Simulation summary

PBEsol run on Pd5Ni4 (Immm), ε_[100] = -1%, uniaxial finished: volume = 13 Å³ per atom
PBEsol run on Mg2Hg2ZnTe5 (R3m) finished: volume = 26 Å³ per atom
HSE06 run on Sr2CaPBi (P4/mmm), under 3 GPa finished: volume = 33 Å³ per atom
SCAN run on SiGe3 (P3m1) finished: volume = 22 Å³ per atom
HSE06 run on Ti3NbCo2 (P4/mmm) finished: volume = 14 Å³ per atom
r2SCAN run on MgHg2ZnTe4 (R3m) finished: volume = 33 Å³ per atom
PET-OMat-S (machine-learned potential) run on Pb5MgSe3Te3 (P3m1) finished: volume = 31 Å³ per atom
PBEsol run on Sc2V2AsP3O16 (Cm), ferromagnetic (001) planes stacked antiferromagnetically finished: volume = 11 Å³ per atom
r2SCAN run on HfRhIn5 (P4/mmm) finished: volume = 22 Å³ per atom
HSE06+D3 run on CH4N2S (P-421m) finished: volume = 12 Å³ per atom
SevenNet-l3i5 (machine-learned potential) run on Pd3Cu3Au2 (Cmmm) finished: volume = 15 Å³ per atom
r2SCAN run on ZnRuPd6 (P4/mmm) (remark: doubtful: the run may have ended in a false, metastable or unconverged electronic or spin state) finished: volume = 15 Å³ per atom
HSE06 run on RbCuF6 (R-3m) finished: volume = 16 Å³ per atom
HSE06 run on CuInSnTeSe3 (P1), -1.2% uniaxial strain along [010] finished: volume = 28 Å³ per atom
SevenNet-0 (machine-learned potential) run on Sc3Au2Zn2Sn2 (Cm) finished: volume = 20 Å³ per atom
HSE06+D3 run on Hf2Sn2S5Se3 (Pm) finished: volume = 25 Å³ per atom
HSE06+D3(BJ) run on TiZrSe2Te2 (C2/m) finished: volume = 24 Å³ per atom
HSE06 run on NiGeO3 (R-3), R-3 chemical order, 62% hetero-pairs (remark: not the ground state) finished: volume = 10 Å³ per atom
r2SCAN+D3(BJ) run on As4Se2S3 (C2/c) finished: volume = 26 Å³ per atom
SevenNet-l3i5 (machine-learned potential) run on PtPd2Zn6 (C2/m), biaxially strained by -1.5% in the (001) plane finished: volume = 15 Å³ per atom
rev-vdW-DF2 run on GaAlN2 (P-3m1) finished: volume = 11 Å³ per atom
MACE-MPA-0 (machine-learned potential) run on PbRu2S6 (P-31m), under 6 GPa finished: volume = 18 Å³ per atom
MACE-MPA-0 (machine-learned potential) run on CeCdPO (R-3m) finished: volume = 20 Å³ per atom
MS2 run on PdGa (Pm-3m) finished: volume = 14 Å³ per atom; vs expt.: PdGa (P213): volume = 14.68 Å³/atom (295 K, diffraction)